Simulation summary

Q: What does r2SCAN meta-GGA give for Mg2PtAg (P4/mmm)?
A: The lattice constant a is 3.087 Å, the c is 7.050 Å, the ρ_calc is 8.691 g/cm^3 and the average distance from each atom to its closest neighbor is 2.762 Å.

Task: estimate the PET-MAD-S 1.6 (machine-learned potential) result for CdMgY2Cs2Se6 (Amm2).
Answer: frequency of the lowest Γ-point optical mode (negative values denote imaginary frequencies) 38.81 cm^-1

Q: What does r2SCAN meta-GGA give for NiIrMnTa (Pmmm)?
A: The atomic volume is 14 Å³/atom.

Task: estimate the r2SCAN+D3(BJ) result for SnBr4 (tin(IV) bromide) (P-43m).
Answer: atomic volume 36 Å³/atom
Measurements on SnBr4 (P21/c) find a volume of 38.96 Å³/atom (diffraction).

Task: estimate the HSEsol+SOC result for Sn2Sc6SiTe3 (C2/m).
Answer: atomic volume 24 Å³/atom

Q: What does DFT-LDA give for WGe2 (tungsten digermanide) (I4/mmm) (under biaxial strain of +2% in the (001) plane)?
A: The DOS near E_F (about ±0.2 eV) is 0.258 states/eV per atom, the mean carrier speed at the Fermi energy is 4.304 10⁵ m/s, the E_strain is 15.28 meV per atom and the direction-averaged in-plane stress σ_ip (positive for tension) is 8.267 GPa.

Q: What does rMS-RPBEl give for LiCsH4N2 (Pm)?
A: The calculated minimum direct energy gap is 3.129 eV.

Task: estimate the DFT (PBEsol) result for AuAt (F-43m).
Answer: isotropic aggregate V_P 2.332 km s⁻¹, speed of sound (shear waves, polycrystal) 0.837 km s⁻¹ and Θ_D (elastic) 86.22 K

Task: estimate the HSE06 hybrid DFT result for Tl2HSBr (P21/m) (+1% uniaxial strain parallel to [100]).
Answer: calculated minimum direct energy gap 2.522 eV

Task: estimate the revTPSS result for Pd2Ti3 (I4/mmm).
Answer: atomic volume 16 Å³/atom

Q: What does r2SCAN meta-GGA give for InAl4AsSb4 (R3m) (on the lattice of GaAl4AsSb4) (remark: without LO-TO splitting)?
A: The highest Γ-point phonon frequency is 374 cm^-1.

Task: estimate the HSE03 result for PbCo2Sc (Fm-3m).
Answer: calculated energy gap 0.0 eV

Task: estimate the DD-r2SCANH result for ordered Mg0.5Zn0.5O (P-4m2).
Answer: calculated minimum direct energy gap 4.860 eV
Experiment gives Mg0.5Zn0.5O (alloy, P63mc) a band gap of 4.5 eV (film).

Task: estimate the DFT (PBEsol) result for Hg3Ag (Cmmm).
Answer: bulk elastic modulus 64 GPa

Task: estimate the HSE06 hybrid DFT result for Ti2N (dititanium nitride) (P-3m1) (under +2.4% shear between [11-20] and [1-100]).
Answer: DOS near E_F (about ±0.2 eV) 0.676 states/eV per atom, mean carrier speed at the Fermi energy 3.137 10⁵ m/s, E_strain 4.019 meV per atom and σ_shear 4.244 GPa

Q: What does DFT-LDA give for Ga4As2BiP (I-4)?
A: The atomic volume is 24 Å³/atom.